Simulation summary

When CsCl-type AuCd is calculated with r2SCAN meta-GGA, the atomic volume is 18.8 Å³/atom. Measurements on it find a volume of 18.30 Å³/atom (diffraction).

When Ba2MnCd2As2O2 [I4/mmm] is calculated with r2SCAN meta-GGA, the atomic volume is 21.0 Å³/atom.

We ran r²SCAN+U on Cu2Zn3(PO4)4 [P1] and found that its atomic volume is 11.4 Å³/atom.

We ran r2SCAN meta-GGA on Cr5Si [Cmmm] and found that its atomic volume is 12.3 Å³/atom.